We ran Boltzmann equation in r2SCAN on tetragonal BaCu2O2 (space group I4_1/amd, #141) and found that its ratio of coherence conductivity κ_c to total lattice thermal conductivity κ_L at 300 K (BTE with the r2SCAN functional) is 11 % and its average lattice thermal conductivity at 300 K from the Boltzmann transport equation with r2SCAN is 2.89 W/m·K.
We ran Boltzmann equation in r2SCAN on scheelite-type lithium scandium tetrafluoride and found that its ratio of coherence conductivity κ_c to total lattice thermal conductivity κ_L at 300 K (BTE with the r2SCAN functional) is 17 %, its avg. lattice thermal conductivity (LTC) at 300 K with the r2SCAN meta-GGA is 5.15 W/m·K, its ratio of maximum to minimum directional lattice thermal conductivity at 300 K from the Boltzmann transport equation with the r2SCAN functional is 1.03, its κ_lat along the lowest-conductivity axis (T = 300 K, BTE, r²SCAN) is 5.10 W/m·K and its mean ratio of phonon line width to phonon frequency at 300 K (DFT-BTE, r2SCAN) is 3.4 %.
We ran Boltzmann equation in r2SCAN on Li2MgPdO3 (space group Pmmn) and found that its ratio of coherence conductivity κ_c to total lattice thermal conductivity κ_L at 300 K (BTE with the r2SCAN functional) is 5 %, its average lattice thermal conductivity at 300 K from the Boltzmann transport equation with r2SCAN is 12.53 W/m·K and its mean relative phonon linewidth at 300 K (r2SCAN) is 1.9 %.
We ran Boltzmann equation in r2SCAN on orthorhombic ZnIn2SnN4 (space group Pmn2_1, #31) and found that its ratio of coherence conductivity κ_c to total lattice thermal conductivity κ_L at 300 K (BTE with the r2SCAN functional) is 0.0 %, its avg. lattice thermal conductivity (LTC) at 300 K with the r2SCAN meta-GGA is 46.2 W/m·K, its ratio of maximum to minimum directional lattice thermal conductivity at 300 K from the Boltzmann transport equation with the r2SCAN functional is 1.12, its κ_lat along the lowest-conductivity axis (T = 300 K, BTE, r²SCAN) is 43.38 W/m·K and its mean ratio of phonon line width to phonon frequency at 300 K (DFT-BTE, r2SCAN) is 0.4 %.
We ran r²SCAN on monoclinic Ra2IBrF2 (space group P2_1/m, #11) and found that its ratio of coherence conductivity κ_c to total lattice thermal conductivity κ_L at 300 K (BTE with the r2SCAN functional) is 13 %, its ratio of maximum to minimum directional lattice thermal conductivity at 300 K from the Boltzmann transport equation with the r2SCAN functional is 1.88, its κ_lat along the lowest-conductivity axis (T = 300 K, BTE, r²SCAN) is 0.65 W/m·K, its mean ratio of phonon line width to phonon frequency at 300 K (DFT-BTE, r2SCAN) is 3.2 %, its largest eigenvalue of κ_lat (r2SCAN, phonon BTE, T = 300 K) is 1.22 W/m·K and its κ-weighted median phonon MFP (r2SCAN, BTE, 300 K) is 10.0 nm.
We ran r²SCAN on marcasite-type osmium diphosphide and found that its ratio of coherence conductivity κ_c to total lattice thermal conductivity κ_L at 300 K (BTE with the r2SCAN functional) is 0.0 %, its r2SCAN anisotropy ratio (max/min) of the lattice thermal conductivity κ_L at 300 K is 1.1, its smallest principal value of the lattice thermal conductivity tensor at 300 K calculated with the r²SCAN functional is 37.71 W/m·K, its mean relative phonon linewidth at 300 K (r2SCAN) is 0.5 %, its largest eigenvalue of κ_lat (r2SCAN, phonon BTE, T = 300 K) is 40.40 W/m·K and its κ-weighted median phonon MFP (r2SCAN, BTE, 300 K) is 172.7 nm.
When monoclinic KInGe2O6 (space group C2/c, #15) is calculated with r²SCAN, the ratio of coherence conductivity κ_c to total lattice thermal conductivity κ_L at 300 K (BTE with the r2SCAN functional) is 7 %, the ratio of maximum to minimum directional lattice thermal conductivity at 300 K from the Boltzmann transport equation with the r2SCAN functional is 1.20, the κ_lat along the lowest-conductivity axis (T = 300 K, BTE, r²SCAN) is 4.80 W/m·K, the mean ratio of phonon line width to phonon frequency at 300 K (DFT-BTE, r2SCAN) is 1.8 %, the largest eigenvalue of κ_lat (r2SCAN, phonon BTE, T = 300 K) is 5.76 W/m·K and the κ-weighted median phonon MFP (r2SCAN, BTE, 300 K) is 38.5 nm.
When skutterudite cobalt triarsenide (space group Im-3, #204) is calculated with r²SCAN, the ratio of coherence conductivity κ_c to total lattice thermal conductivity κ_L at 300 K (BTE with the r2SCAN functional) is 1 %, the ratio of maximum to minimum directional lattice thermal conductivity at 300 K from the Boltzmann transport equation with the r2SCAN functional is 1.00, the κ_lat along the lowest-conductivity axis (T = 300 K, BTE, r²SCAN) is 23.49 W/m·K, the mean ratio of phonon line width to phonon frequency at 300 K (DFT-BTE, r2SCAN) is 0.2 %, the largest eigenvalue of κ_lat (r2SCAN, phonon BTE, T = 300 K) is 23.49 W/m·K and the κ-weighted median phonon MFP (r2SCAN, BTE, 300 K) is 168.0 nm.
When tetragonal ordered Ba0.25Sr0.75Cu2O4 (space group P-4, #81) is calculated with Boltzmann equation in r2SCAN, the ratio of coherence conductivity κ_c to total lattice thermal conductivity κ_L at 300 K (BTE with the r2SCAN functional) is 5 %, the average lattice thermal conductivity at 300 K from the Boltzmann transport equation with r2SCAN is 8.98 W/m·K, the r2SCAN anisotropy ratio (max/min) of the lattice thermal conductivity κ_L at 300 K is 1.0, the smallest principal value of the lattice thermal conductivity tensor at 300 K calculated with the r²SCAN functional is 8.88 W/m·K and the mean relative phonon linewidth at 300 K (r2SCAN) is 1.4 %.
We ran Boltzmann equation in r2SCAN on LiNbO3-type magnesium titanium trioxide (space group R3c, #161) and found that its ratio of coherence conductivity κ_c to total lattice thermal conductivity κ_L at 300 K (BTE with the r2SCAN functional) is 4 %, its avg. lattice thermal conductivity (LTC) at 300 K with the r2SCAN meta-GGA is 12.6 W/m·K, its ratio of maximum to minimum directional lattice thermal conductivity at 300 K from the Boltzmann transport equation with the r2SCAN functional is 1.04, its κ_lat along the lowest-conductivity axis (T = 300 K, BTE, r²SCAN) is 12.19 W/m·K and its mean ratio of phonon line width to phonon frequency at 300 K (DFT-BTE, r2SCAN) is 1.3 %. In experiments on MgTiO3 (R-3), the thermal conductivity is 7.53 W/(m K) (commercial dielectric ceramic grade).
When CaNb2O3(PO4)2 (space group C2/c) is calculated with Boltzmann equation in r2SCAN, the ratio of coherence conductivity κ_c to total lattice thermal conductivity κ_L at 300 K (BTE with the r2SCAN functional) is 24 %, the average lattice thermal conductivity at 300 K from the Boltzmann transport equation with r2SCAN is 2.90 W/m·K, the r2SCAN anisotropy ratio (max/min) of the lattice thermal conductivity κ_L at 300 K is 1.7, the smallest principal value of the lattice thermal conductivity tensor at 300 K calculated with the r²SCAN functional is 2.10 W/m·K and the mean relative phonon linewidth at 300 K (r2SCAN) is 2.6 %.
We ran Boltzmann equation in r2SCAN on cubic LiGaRh4O8 (space group F-43m, #216) and found that its ratio of coherence conductivity κ_c to total lattice thermal conductivity κ_L at 300 K (BTE with the r2SCAN functional) is 0.0 %, its avg. lattice thermal conductivity (LTC) at 300 K with the r2SCAN meta-GGA is 56.2 W/m·K, its ratio of maximum to minimum directional lattice thermal conductivity at 300 K from the Boltzmann transport equation with the r2SCAN functional is 1.00, its κ_lat along the lowest-conductivity axis (T = 300 K, BTE, r²SCAN) is 56.17 W/m·K and its mean ratio of phonon line width to phonon frequency at 300 K (DFT-BTE, r2SCAN) is 0.6 %.
We ran r²SCAN on hexagonal RaCeN2 (space group P6_3/mmc, #194) and found that its ratio of coherence conductivity κ_c to total lattice thermal conductivity κ_L at 300 K (BTE with the r2SCAN functional) is 16 %, its r2SCAN anisotropy ratio (max/min) of the lattice thermal conductivity κ_L at 300 K is 1.1, its smallest principal value of the lattice thermal conductivity tensor at 300 K calculated with the r²SCAN functional is 1.93 W/m·K, its mean relative phonon linewidth at 300 K (r2SCAN) is 7.8 %, its largest eigenvalue of κ_lat (r2SCAN, phonon BTE, T = 300 K) is 2.10 W/m·K and its κ-weighted median phonon MFP (r2SCAN, BTE, 300 K) is 4.6 nm.
We ran Boltzmann equation in r2SCAN on BaPr2ZnS5 (space group I4/mcm) and found that its ratio of coherence conductivity κ_c to total lattice thermal conductivity κ_L at 300 K (BTE with the r2SCAN functional) is 19 %, its average lattice thermal conductivity at 300 K from the Boltzmann transport equation with r2SCAN is 1.38 W/m·K, its r2SCAN anisotropy ratio (max/min) of the lattice thermal conductivity κ_L at 300 K is 1.0, its smallest principal value of the lattice thermal conductivity tensor at 300 K calculated with the r²SCAN functional is 1.35 W/m·K and its mean relative phonon linewidth at 300 K (r2SCAN) is 3.7 %.
When B1 indium mononitride is calculated with Boltzmann equation in r2SCAN, the ratio of coherence conductivity κ_c to total lattice thermal conductivity κ_L at 300 K (BTE with the r2SCAN functional) is 2 %, the avg. lattice thermal conductivity (LTC) at 300 K with the r2SCAN meta-GGA is 14.4 W/m·K, the ratio of maximum to minimum directional lattice thermal conductivity at 300 K from the Boltzmann transport equation with the r2SCAN functional is 1.00, the κ_lat along the lowest-conductivity axis (T = 300 K, BTE, r²SCAN) is 14.38 W/m·K and the mean ratio of phonon line width to phonon frequency at 300 K (DFT-BTE, r2SCAN) is 4.6 %. Measurements on InN (P63mc) find a thermal conductivity of 120 W/(m K) (295 K).
When BaGe7P12 (space group R-3) is calculated with r²SCAN, the ratio of coherence conductivity κ_c to total lattice thermal conductivity κ_L at 300 K (BTE with the r2SCAN functional) is 4 %, the ratio of maximum to minimum directional lattice thermal conductivity at 300 K from the Boltzmann transport equation with the r2SCAN functional is 1.16, the κ_lat along the lowest-conductivity axis (T = 300 K, BTE, r²SCAN) is 3.34 W/m·K, the mean ratio of phonon line width to phonon frequency at 300 K (DFT-BTE, r2SCAN) is 0.8 %, the largest eigenvalue of κ_lat (r2SCAN, phonon BTE, T = 300 K) is 3.89 W/m·K and the κ-weighted median phonon MFP (r2SCAN, BTE, 300 K) is 47.3 nm.
When γ0-lithium magnesium orthosilicate is calculated with Boltzmann equation in r2SCAN, the ratio of coherence conductivity κ_c to total lattice thermal conductivity κ_L at 300 K (BTE with the r2SCAN functional) is 6 %, the avg. lattice thermal conductivity (LTC) at 300 K with the r2SCAN meta-GGA is 10.73 W/m·K, the ratio of maximum to minimum directional lattice thermal conductivity at 300 K from the Boltzmann transport equation with the r2SCAN functional is 1.19, the κ_lat along the lowest-conductivity axis (T = 300 K, BTE, r²SCAN) is 9.56 W/m·K and the mean ratio of phonon line width to phonon frequency at 300 K (DFT-BTE, r2SCAN) is 1.6 %.
We ran r²SCAN on tetragonal BaLa2ZnS5 (space group I4/mcm, #140) and found that its ratio of coherence conductivity κ_c to total lattice thermal conductivity κ_L at 300 K (BTE with the r2SCAN functional) is 18 %, its r2SCAN anisotropy ratio (max/min) of the lattice thermal conductivity κ_L at 300 K is 1.0, its smallest principal value of the lattice thermal conductivity tensor at 300 K calculated with the r²SCAN functional is 1.38 W/m·K, its mean relative phonon linewidth at 300 K (r2SCAN) is 3.4 %, its largest eigenvalue of κ_lat (r2SCAN, phonon BTE, T = 300 K) is 1.40 W/m·K and its κ-weighted median phonon MFP (r2SCAN, BTE, 300 K) is 18.2 nm.
We ran Boltzmann equation in r2SCAN on phenakite-type dilithium tetrafluoroberyllate and found that its ratio of coherence conductivity κ_c to total lattice thermal conductivity κ_L at 300 K (BTE with the r2SCAN functional) is 19 %, its avg. lattice thermal conductivity (LTC) at 300 K with the r2SCAN meta-GGA is 3.6 W/m·K, its ratio of maximum to minimum directional lattice thermal conductivity at 300 K from the Boltzmann transport equation with the r2SCAN functional is 1.31, its κ_lat along the lowest-conductivity axis (T = 300 K, BTE, r²SCAN) is 3.27 W/m·K and its mean ratio of phonon line width to phonon frequency at 300 K (DFT-BTE, r2SCAN) is 2.2 %.
When matlockite-type SrClF (space group P4/nmm) is calculated with r²SCAN, the ratio of coherence conductivity κ_c to total lattice thermal conductivity κ_L at 300 K (BTE with the r2SCAN functional) is 5 %, the ratio of maximum to minimum directional lattice thermal conductivity at 300 K from the Boltzmann transport equation with the r2SCAN functional is 1.88, the κ_lat along the lowest-conductivity axis (T = 300 K, BTE, r²SCAN) is 2.05 W/m·K, the mean ratio of phonon line width to phonon frequency at 300 K (DFT-BTE, r2SCAN) is 2.3 %, the largest eigenvalue of κ_lat (r2SCAN, phonon BTE, T = 300 K) is 3.86 W/m·K and the κ-weighted median phonon MFP (r2SCAN, BTE, 300 K) is 8.7 nm.
When trigonal ordered Cd0.2Zn0.8S (space group P3m1, #156) is calculated with Boltzmann equation in r2SCAN, the ratio of coherence conductivity κ_c to total lattice thermal conductivity κ_L at 300 K (BTE with the r2SCAN functional) is 2 %, the avg. lattice thermal conductivity (LTC) at 300 K with the r2SCAN meta-GGA is 10.93 W/m·K, the ratio of maximum to minimum directional lattice thermal conductivity at 300 K from the Boltzmann transport equation with the r2SCAN functional is 1.55, the κ_lat along the lowest-conductivity axis (T = 300 K, BTE, r²SCAN) is 8.00 W/m·K and the mean ratio of phonon line width to phonon frequency at 300 K (DFT-BTE, r2SCAN) is 1.8 %.
We ran r²SCAN on cadmium metagermanate perovskite (space group Pnma, #62) and found that its ratio of coherence conductivity κ_c to total lattice thermal conductivity κ_L at 300 K (BTE with the r2SCAN functional) is 9 %, its r2SCAN anisotropy ratio (max/min) of the lattice thermal conductivity κ_L at 300 K is 1.1, its smallest principal value of the lattice thermal conductivity tensor at 300 K calculated with the r²SCAN functional is 6.73 W/m·K, its mean relative phonon linewidth at 300 K (r2SCAN) is 2.6 %, its largest eigenvalue of κ_lat (r2SCAN, phonon BTE, T = 300 K) is 7.18 W/m·K and its κ-weighted median phonon MFP (r2SCAN, BTE, 300 K) is 62.1 nm.
When cotunnite-type thorium disulphide is calculated with r²SCAN, the ratio of coherence conductivity κ_c to total lattice thermal conductivity κ_L at 300 K (BTE with the r2SCAN functional) is 7 %, the r2SCAN anisotropy ratio (max/min) of the lattice thermal conductivity κ_L at 300 K is 1.2, the smallest principal value of the lattice thermal conductivity tensor at 300 K calculated with the r²SCAN functional is 2.26 W/m·K, the mean relative phonon linewidth at 300 K (r2SCAN) is 2.2 %, the largest eigenvalue of κ_lat (r2SCAN, phonon BTE, T = 300 K) is 2.81 W/m·K and the κ-weighted median phonon MFP (r2SCAN, BTE, 300 K) is 21.7 nm.
When Y2Pt2O7 (space group Fd-3m) is calculated with Boltzmann equation in r2SCAN, the ratio of coherence conductivity κ_c to total lattice thermal conductivity κ_L at 300 K (BTE with the r2SCAN functional) is 2 %, the average lattice thermal conductivity at 300 K from the Boltzmann transport equation with r2SCAN is 21.01 W/m·K, the ratio of maximum to minimum directional lattice thermal conductivity at 300 K from the Boltzmann transport equation with the r2SCAN functional is 1.00, the κ_lat along the lowest-conductivity axis (T = 300 K, BTE, r²SCAN) is 21.01 W/m·K, the mean ratio of phonon line width to phonon frequency at 300 K (DFT-BTE, r2SCAN) is 1.3 % and the r2SCAN κ_ph at 300 K for a crystallite size of 20 nm is 4.1 W/m·K.